Computed values

Calculations on Zr2TiBa3O9 (P-3m1) with GGA-PBEsol yield a cell volume per atom of 13.9 Å³/atom.
Calculations on silver aluminum sulfide (AgAlS2) (P-4m2) (under an applied pressure of 1.5 GPa) with GGA-PBEsol yield a cell volume per atom of 20.3 Å³/atom. As measured, AgAlS2 (P3m1) at ambient pressure has a volume of 18.14 Å³/atom (diffraction).
With r2SCAN+SOC, we obtain for ordered BeZn1.5Cd0.5SeSTe (P1) a cell volume per atom of 22.3 Å³/atom.
Calculations on ZrSr6O8 (Fm-3m) (under an applied pressure of 6 GPa) with rigid-ion Morse (force field) yield a cell volume per atom of 16.5 Å³/atom.
With r²SCAN, we obtain for Tl3H2Cl (Immm) (under an applied pressure of 1.5 GPa) a cell volume per atom of 20.9 Å³/atom.
With N12, we obtain for GaIr2Zn (Fm-3m) a cell volume per atom of 13.6 Å³/atom.
With HSE, we obtain for beta-V2N (P-31m) a cell volume per atom of 10.1 Å³/atom.
Calculations on ordered Mg0.5Cd0.25Zn0.25O (R3m) with r²SCAN yield a cell volume per atom of 10.3 Å³/atom.
With BEEF-vdW, we obtain for CSi7 (R3m) a cell volume per atom of 17.9 Å³/atom.
With DFT-LDA, we obtain for ordered LiGa0.5Al0.5O2 (I-4) a cell volume per atom of 10.1 Å³/atom.
Calculations on ZnIrBa2O6 (Fm-3m) with GGA-PBEsol (remark: not the ground state) yield a cell volume per atom of 13.0 Å³/atom.
With mBEEF, we obtain for ScNaSeTe (R3m) a cell volume per atom of 25.9 Å³/atom.
Calculations on ordered In0.75Ga0.25Se0.75S0.25 (Cm) (under an applied pressure of 6 GPa) with rVV10 yield a cell volume per atom of 25.0 Å³/atom.
With GGA-PBEsol, we obtain for MnHfO3 (R-3) a cell volume per atom of 11.9 Å³/atom.
With EAM (force field), we obtain for Cu3Mg (I4/mmm) a cell volume per atom of 14.8 Å³/atom.
With DFT-LDA, we obtain for GaZr2C (R3m) a cell volume per atom of 16.2 Å³/atom.